DFT results

CaGaGeNi (space group Cmcm, No. 63) by DFT (r2SCAN) => computed band gap E_g 0.0 eV
AlP₂RbZn (space group P3m1, No. 156) by DFT (r2SCAN) => computed band gap E_g 1.3 eV
Cl₅CuLi₄ (space group Cmmm, No. 65) by DD-r2SCANH with spin-orbit coupling => computed band gap E_g 4.7 eV
B₂F₇Ga (space group P1, No. 1) by r2SCAN+D4 => computed band gap E_g 5.9 eV
S₂SeSn₃ (space group P2₁/m, No. 11) by hybrid DFT (HSE06) => computed band gap E_g 0.5 eV
LaOI (space group P4/nmm) by G0W0 with spin-orbit coupling => computed band gap E_g 5.8 eV; vs lab value: optical gap = 4.82 eV (powder, diffuse reflectance edge)
Ba₂CeO₆Ti (space group C2/m, No. 12) by DFT (r2SCAN) => computed band gap E_g 2.5 eV
K₂O₃Sn₂ (space group Pmmn, No. 59) by hybrid DFT (HSE06) => computed band gap E_g 1.9 eV